Simulation summary

| Compound | Symmetry | Theory | Remark | Result | expt. |
|---|---|---|---|---|---|
| BaV2O6·H2O | P212121 | r²SCAN | - | formation energy per atom -2.41 eV atom⁻¹ | - |
| layered monoclinic germanium disulphide | - | PBE | it relaxed far from the starting structure | formation energy per atom -0.34 eV atom⁻¹ | formation enthalpy = -125 kJ/mol, or -0.431 eV per atom (at 298 K, by fluorine bomb calorimetry) |
| Ce2O3 | P-3m1 | BEEF-vdW | - | atomic volume 16.2 Å³ per atom | Ce2O3 (P321): volume = 15.80 Å³/atom (diffraction) |
| half-Heusler NiHoSb | - | B3LYP | 4f levels left out | calculated band gap 0.88 eV | band gap = 0.15 eV (thermal activation gap) |
| Os2Si3 (osmium sesquisilicide) | Pbcn | revTPSS | - | formation energy per atom -0.51 eV atom⁻¹ | formation enthalpy = -49.5 kcal/mol (298 K) |
| Ta4AlC3 | P63/mmc | r2SCAN+D3 | - | elastic modulus C33 457 GPa; elastic modulus C44 150 GPa; elastic modulus C66 179 GPa | - |
| vacancy-ordered double perovskite Cs2SnBr6 | Fm-3m | BEEF-vdW | - | unit-cell parameter a 11.361 Å | a = 10.79 Å (J1_1 (K2PtCl6 type), diffraction) |
| FeSO4 (iron(II) sulphate) | Pnma | rev-vdW-DF2 | - | Fe spin magnetic moment m_s 3.30 Bohr magnetons | FeSO4 (CrVO4 type, Cmcm): ordered moment = 4.1 μB (for Fe) |